Simulation summary

Crystal	Space group	Method	Remark	Bulk elastic modulus [GPa]	experimental value
HfSi3O8	P2/m	PET-MAD-S 1.6+D3(BJ) (machine-learned potential)	-	278	-
Cu	Fm-3m	rVV10	doubtful	141	bulk modulus = 140 GPa (293 K, soft)
ordered Mg0.875Hg0.125Se0.75Te0.25	Amm2	PET-OMAD-S (machine-learned potential)	-	42	-
Rb4TiSe4	P-43m	PET-OMAD-S (machine-learned potential)	-	15	-
ordered SrMnSi0.5Ge0.5	Pmm2	PET-OMat-S (machine-learned potential)	-	37	-
Ge	I4/mmm	r²SCAN	-	65	Ge (diamond, Fd-3m): bulk modulus = 75 GPa (single crystal, adiabatic)
MnSnN2	C2/m	MACE-MPA-0 (machine-learned potential)	-	123	-
TaNb2CN2	Immm	PET-OMAD-S (machine-learned potential)	-	291	-
Sc2AlN3	C2/m	PET-OMAD-S (machine-learned potential)	-	215	-
Pt2AgCu3	Pm	EAM (force field)	-	143	-
ordered HfS1.5Se0.5	P3m1	PET-OMAD-S+D3(BJ) (machine-learned potential)	-	46	-
VPd3	Pm-3m	GGA-PBE	not the ground state	180	VPd3 (I4/mmm): bulk modulus = 180.3 GPa (ultrasonic sound velocities at 10 MHz)